Computed values

Tl₃TeBr [C2/m], -3% biaxial strain in the (100) plane / HSE06 hybrid DFT / unit cell dimension a: 13.00 Å / b-axis lattice constant: 4.473 Å / c-axis lattice parameter: 13.13 Å / mass density: 7.277 g/cc / mean nearest-neighbour (NN) spacing: 3.219 Å / shortest Tl–neighbor distance in the first coordination shell: 3.157 Å
CaMg₂AsBi [P3m1] / r2SCAN meta-GGA / unit cell dimension a: 4.544 Å / c-axis lattice parameter: 7.424 Å / mass density: 4.660 g/cc / mean nearest-neighbour (NN) spacing: 2.822 Å
Na₂TaBiO₆ [R3] / r2SCAN meta-GGA / unit cell dimension a: 5.572 Å / c-axis lattice parameter: 13.82 Å / mass density: 7.133 g/cc / mean nearest-neighbour (NN) spacing: 2.057 Å / shortest Bi–neighbor distance in the first coordination shell: 2.075 Å / longest center-to-vertex distance in the Bi coordination polyhedron: 2.101 Å
Bi4TeSe5 [Cm] / r²SCAN+D3(BJ) / unit cell dimension a: 20.04 Å / b-axis lattice constant: 4.181 Å / c-axis lattice parameter: 7.237 Å / mass density: 7.497 g/cc / mean nearest-neighbour (NN) spacing: 2.911 Å / angle β between the conventional lattice vectors a and c: 96.99 degrees
TiMo₂Ru [F4̄3m], at 9 GPa / r2SCAN meta-GGA / unit cell dimension a: 6.149 Å / mass density: 9.736 g/cc / mean nearest-neighbour (NN) spacing: 2.663 Å / average of the 8 shortest interatomic distances from the Mo site: 2.663 Å
SrPd2Ga3 [P6/mmm] / r2SCAN meta-GGA / unit cell dimension a: 5.529 Å / c-axis lattice parameter: 4.219 Å / mass density: 7.577 g/cc / mean nearest-neighbour (NN) spacing: 2.736 Å
Ti₂MoC₂Si [P6̄m2] / r2SCAN meta-GGA / unit cell dimension a: 3.074 Å / c-axis lattice parameter: 17.43 Å / mass density: 5.677 g/cc / mean nearest-neighbour (NN) spacing: 2.204 Å
YSc3O8 [Cm], +0.8% biaxial strain in the (010) plane / r2SCAN meta-GGA / unit cell dimension a: 12.96 Å / b-axis lattice constant: 3.431 Å / c-axis lattice parameter: 6.674 Å / mass density: 4.337 g/cc / mean nearest-neighbour (NN) spacing: 1.907 Å / shortest Sc–neighbor distance in the first coordination shell: 2.061 Å
Pt₃TeS₅ [Cm] / r²SCAN+D3(BJ) / unit cell dimension a: 12.14 Å / b-axis lattice constant: 3.628 Å / c-axis lattice parameter: 8.207 Å / mass density: 8.124 g/cc / mean nearest-neighbour (NN) spacing: 2.413 Å / angle β between the conventional lattice vectors a and c: 99.14 degrees
In₂O₃ [Pbcn], -0.75% uniaxial strain along [010] / r2SCAN meta-GGA / unit cell dimension a: 7.999 Å / b-axis lattice constant: 5.475 Å / c-axis lattice parameter: 5.621 Å / mass density: 7.492 g/cc / mean nearest-neighbour (NN) spacing: 2.138 Å / shortest O–neighbor distance in the first coordination shell: 2.134 Å; vs experiment: In2O3 (Pbcn): a = 7.929, b = 5.482, c = 5.59 Å (powder, on the paper's own axes); unstrained In2O3 (bcc, Ia-3): density = 7.18 g/cm³
MgZrPd₂ [I4/mmm] / r2SCAN meta-GGA / unit cell dimension a: 4.608 Å / c-axis lattice parameter: 6.521 Å / mass density: 7.875 g/cc / mean nearest-neighbour (NN) spacing: 2.822 Å / average distance from Zr to its 8 nearest neighbors: 2.822 Å
SbNO [Cc] / r2SCAN meta-GGA / unit cell dimension a: 7.843 Å / b-axis lattice constant: 7.838 Å / c-axis lattice parameter: 5.293 Å / mass density: 4.151 g/cc / mean nearest-neighbour (NN) spacing: 1.931 Å / angle β between the conventional lattice vectors a and c: 131.7 degrees
ordered BaGa₀.₅Al₀.₅ [R3m] / r2SCAN meta-GGA / unit cell dimension a: 4.496 Å / c-axis lattice parameter: 27.84 Å / mass density: 3.795 g/cc / mean nearest-neighbour (NN) spacing: 3.071 Å / shortest Al–neighbor distance in the first coordination shell: 2.596 Å / longest center-to-vertex distance in the Al coordination polyhedron: 2.596 Å
GaAl₃N₃As [P3m1], -2.4% biaxial strain in the (0001) plane / r2SCAN meta-GGA / unit cell dimension a: 3.232 Å / mass density: 4.329 g/cc / mean nearest-neighbour (NN) spacing: 1.967 Å / shortest N–neighbor distance in the first coordination shell: 1.890 Å / longest center-to-vertex distance in the N coordination polyhedron: 1.982 Å
VP₄ [C2/c] / r2SCAN meta-GGA / unit cell dimension a: 5.248 Å / b-axis lattice constant: 10.96 Å / c-axis lattice parameter: 5.847 Å / mass density: 3.688 g/cc / mean nearest-neighbour (NN) spacing: 2.239 Å / angle β between the conventional lattice vectors a and c: 110.6 degrees; vs experiment: a = 5.259, b = 10.997, c = 5.879 Å (structure refinement, on the paper's own axes)
D019 Ti3In [P63/mmc] / r2SCAN meta-GGA / unit cell dimension a: 5.900 Å / c-axis lattice parameter: 4.771 Å / mass density: 5.967 g/cc / mean nearest-neighbour (NN) spacing: 2.928 Å; vs experiment: a = 5.85 Å (Ni3Sn type)
MgCd5S2Te4 [P3m1] / r2SCAN meta-GGA / unit cell dimension a: 4.469 Å / c-axis lattice parameter: 21.83 Å / mass density: 5.105 g/cc / mean nearest-neighbour (NN) spacing: 2.668 Å
BaAu₂GaGe [F222] / r2SCAN meta-GGA / unit cell dimension a: 6.536 Å / b-axis lattice constant: 6.540 Å / c-axis lattice parameter: 10.84 Å / mass density: 9.656 g/cc / mean nearest-neighbour (NN) spacing: 2.816 Å / average distance from Ga to its 4 nearest neighbors: 2.630 Å
Mg₂HfO₄ [Fd3̄m], at 16 GPa / r2SCAN meta-GGA / unit cell dimension a: 8.349 Å / mass density: 6.645 g/cc / mean nearest-neighbour (NN) spacing: 1.952 Å / shortest O–neighbor distance in the first coordination shell: 1.924 Å / longest center-to-vertex distance in the O coordination polyhedron: 2.022 Å / relative change in volume ΔV/V_0: -7.939 %
ZnTiO3 [P-1], -1% biaxial strain in the (001) plane / r2SCAN meta-GGA / unit cell dimension a: 5.405 Å / b-axis lattice constant: 5.438 Å / c-axis lattice parameter: 5.744 Å / mass density: 3.829 g/cc / mean nearest-neighbour (NN) spacing: 1.846 Å / shortest O–neighbor distance in the first coordination shell: 1.764 Å; vs experiment: unstrained ZnTiO3 (R-3): density = 5.16 g/cm³
Li7O2Cl3 [I4/mmm] / r2SCAN meta-GGA / unit cell dimension a: 3.826 Å / c-axis lattice parameter: 20.43 Å / mass density: 2.076 g/cc / mean nearest-neighbour (NN) spacing: 2.074 Å / shortest O–neighbor distance in the first coordination shell: 1.891 Å / longest center-to-vertex distance in the O coordination polyhedron: 1.930 Å
Sc₆Al₂O [Fm3̄m] / r2SCAN meta-GGA / unit cell dimension a: 8.828 Å / mass density: 3.279 g/cc / mean nearest-neighbour (NN) spacing: 2.395 Å
Ti2Si3C5 [P3m1] / r2SCAN meta-GGA / unit cell dimension a: 3.176 Å / c-axis lattice parameter: 13.06 Å / mass density: 3.493 g/cc / mean nearest-neighbour (NN) spacing: 1.921 Å
MgSeO₄ [I4̄], +0.75% biaxial strain in the (001) plane / r2SCAN meta-GGA / unit cell dimension a: 5.408 Å / c-axis lattice parameter: 7.644 Å / mass density: 2.485 g/cc / mean nearest-neighbour (NN) spacing: 1.688 Å / shortest O–neighbor distance in the first coordination shell: 1.637 Å / longest center-to-vertex distance in the O coordination polyhedron: 1.637 Å
ordered ZnSe₀.₇₅Te₀.₂₅ [Pmm2] / r²SCAN+rVV10 / unit cell dimension a: 4.114 Å / b-axis lattice constant: 8.214 Å / c-axis lattice parameter: 5.607 Å / mass density: 5.486 g/cc / mean nearest-neighbour (NN) spacing: 2.529 Å / shortest Te–neighbor distance in the first coordination shell: 2.665 Å
ordered In₀.₂₅Al₀.₇₅P₀.₅As₀.₅ [Amm2], +3.6% uniaxial strain along [100] / r2SCAN meta-GGA / unit cell dimension a: 4.152 Å / b-axis lattice constant: 8.042 Å / c-axis lattice parameter: 11.15 Å / mass density: 3.636 g/cc / mean nearest-neighbour (NN) spacing: 2.435 Å / shortest P–neighbor distance in the first coordination shell: 2.396 Å
ordered In₀.₂₅Ga₀.₇₅P₀.₇₅Sb₀.₂₅ [P3m1], +1.6% biaxial strain in the (11-20) plane / r2SCAN meta-GGA / unit cell dimension a: 4.084 Å / c-axis lattice parameter: 13.58 Å / mass density: 4.618 g/cc / mean nearest-neighbour (NN) spacing: 2.445 Å / shortest Ga–neighbor distance in the first coordination shell: 2.370 Å / longest center-to-vertex distance in the Ga coordination polyhedron: 2.694 Å
CaAl₂As₂ [R3̄m] / r2SCAN meta-GGA / unit cell dimension a: 3.977 Å / c-axis lattice parameter: 25.50 Å / mass density: 3.478 g/cc / mean nearest-neighbour (NN) spacing: 2.615 Å
ScNbO₄ [C2/m], +2.4% biaxial strain in the (001) plane / HSE06 hybrid DFT / unit cell dimension a: 13.16 Å / b-axis lattice constant: 3.983 Å / c-axis lattice parameter: 6.752 Å / mass density: 3.971 g/cc / mean nearest-neighbour (NN) spacing: 1.938 Å / shortest Nb–neighbor distance in the first coordination shell: 1.790 Å
Al5PAsSb3 [Imm2], at 1 GPa / r2SCAN meta-GGA / unit cell dimension a: 4.182 Å / b-axis lattice constant: 4.183 Å / c-axis lattice parameter: 29.42 Å / mass density: 3.911 g/cc / mean nearest-neighbour (NN) spacing: 2.540 Å / shortest As–neighbor distance in the first coordination shell: 2.483 Å
ordered Ga₀.₂₅Al₀.₇₅As₀.₇₅Sb₀.₂₅ [P3m1], +2.4% biaxial strain in the (0001) plane / HSE06 hybrid DFT / unit cell dimension a: 4.191 Å / c-axis lattice parameter: 13.37 Å / mass density: 4.061 g/cc / mean nearest-neighbour (NN) spacing: 2.502 Å / shortest Sb–neighbor distance in the first coordination shell: 2.615 Å / longest center-to-vertex distance in the Sb coordination polyhedron: 2.669 Å
monoclinic Nb6C5 [C2/m] / r2SCAN meta-GGA / unit cell dimension a: 5.492 Å / b-axis lattice constant: 9.490 Å / c-axis lattice parameter: 5.479 Å / mass density: 7.626 g/cc / mean nearest-neighbour (NN) spacing: 2.145 Å / angle β between the conventional lattice vectors a and c: 109.7 degrees; vs experiment: a = 5.447, b = 9.435, c = 5.447 Å (diffraction, on the paper's own axes)